Simulation summary

Cs₄NiO₄ (C2/m) / DFT-r2SCAN / total magnetic moment per atom: 0.22 μB per atom
CrGaF₆ (R3̄), with the lattice vectors of CrAlF₆ / RS-DDH / maximum local spin moment: 2.857 μB
Mg2Pd2Ga3 (C2/m) / DFT-r2SCAN / heat of formation: -0.55 eV per atom
Sr2ZnO2I2 (C2/m) / DFT (LDA) / lowest zone-center optical phonon frequency (negative if imaginary): 60.56 cm⁻¹
ZrRh6Ga (P4/mmm) / DFT-r2SCAN / mean atomic volume: 14.6 Å³/atom
magnesium antimonate (P4̄2₁m), with the lattice vectors of MgBi₂O₆ / DFT-r2SCAN / c33: 202.0 GPa / c44: 59.43 GPa / Poisson's ratio (Voigt–Reuss–Hill average): 0.179 / longitudinal wave velocity of the polycrystalline aggregate: 5.749 km s⁻¹ / polycrystalline transverse sound velocity: 3.593 km s⁻¹ / Debye characteristic temperature from elastic data: 499.8 K
C₆Br₃F₃ (C2/c) / r²SCAN+D3(BJ) / mean atomic volume: 16.8 Å³/atom
LaW2SiGeC (P4mm) / WC (remark: doubtful: it includes the strain energy of another functional's geometry) / heat of formation: -0.41 eV per atom
PbSr2RhO5 (Immm) / OFR2 (remark: doubtful: it includes the strain energy of another functional's geometry) / heat of formation: -1.83 eV per atom
A15 Ti₃Ir (Pm3̄n), under uniaxial strain of +2.25% in the [110] direction, other dimensions fixed / DFT-HSE06 (remark: doubtful: the cells may differ in a second way, such as a distortion that only some of them made, so their differences needn't come from the stated change) / DOS near E_F (about ±0.2 eV): 0.806 states/eV per atom
Pd₃Se₄ (Fd3̄m), with the lattice vectors of Mn₃Se₄ / PET-OMat-S (machine-learned potential) / longitudinal wave velocity of the polycrystalline aggregate: 3.740 km s⁻¹ / polycrystalline transverse sound velocity: 1.710 km s⁻¹ / Debye characteristic temperature from elastic data: 204.1 K
KNaCu₂TeSe (P3̄m1), +3.6% [112̄0]/[11̄00] shear strain / DFT-HSE06 / computed band gap: 0.73 eV
TaMoRh₂ (P4/mmm), at 2.5 GPa / DFT-r2SCAN / mean atomic volume: 15.0 Å³/atom
NbCoNiAl (F4̄3m) / DFT-PBEsol / DOS near E_F (about ±0.4 eV): 0.949 states/eV per atom / spin polarization ratio near the Fermi energy: -11.74 %
AlAu₃O₆ (C2/m), +1% [010] uniaxial strain / DFT-PBEsol (remark: doubtful: two programs disagree under PBEsol) / mean atomic volume: 12.4 Å³/atom
CoIn₂GeO₆ (R3) / DFT-PBEsol / total magnetic moment per atom: 0.30 μB per atom
SbAl₄BAs₆ (P3m1) / PET-MAD-S 1.6 (machine-learned potential) / heat of formation: -0.23 eV per atom
CrPd₅Te (P4/mmm), at 16 GPa / DFT-PBEsol / DOS near E_F (about ±0.4 eV): 0.717 states/eV per atom / maximum local spin moment: 3.103 μB
ordered Ti₂Zn₀.₅Cd₀.₅ (Pmmn) / HISS / DOS near E_F (about ±0.4 eV): 0.399 states/eV per atom
Zn3CdHg2S6 (P1) / AM05 (remark: doubtful: it includes the strain energy of another functional's geometry) / heat of formation: -0.50 eV per atom
tin monotelluride (F4̄3m) / DFT-r2SCAN / mean atomic volume: 46.1 Å³/atom [lab value: SnTe (Fm-3m): volume = 31.11 Å³/atom (diffraction)]
Ti₂MoIr₂CoAl₂ (P4̄m2) / DFT-PBEsol / total magnetic moment per atom: 0.04 μB per atom
GaSiO₃ (P3̄1m) / BLYP / heat of formation: -2.20 eV per atom
RhFeBi₂O₈ (Cmmm) / DFT-PBEsol / total magnetic moment per atom: 0.14 μB per atom
MgCdHgS₃ (C222₁) / r²SCAN+rVV10 / directional harmonic mean hole mass ⟨1/m_h*⟩⁻¹: 0.431 m₀
Zr2ZnN (Cmcm) / N12 / DOS near E_F (about ±0.2 eV): 0.507 states/eV per atom
Hf₂PdSi₂ (C2/m) / DFT-HSE06 / computed band gap: 0.00 eV
CaFeOS (P2₁), with the lattice vectors of CaFeOSe / DFT-r2SCAN / total magnetic moment per atom: 0.00 μB per atom
La2PbI2 (R-3m), -1% biaxial strain in the (001) plane / PET-OMat-S+D3(BJ) (machine-learned potential) / mean atomic volume: 39.0 Å³/atom
MnPdNiGa (I4̄m2), biaxially strained by +2% in the (001) plane / PET-OMat-S (machine-learned potential) / mean atomic volume: 13.6 Å³/atom
Li₂ZnBr₂I₂ (P1) / PET-MAD-S 1.6 (machine-learned potential) / lowest zone-center optical phonon frequency (negative if imaginary): 47.70 cm⁻¹
Ta₂VRu₃ (P6₃/mmc) / MS-PBEl / DOS near E_F (about ±0.4 eV): 1.028 states/eV per atom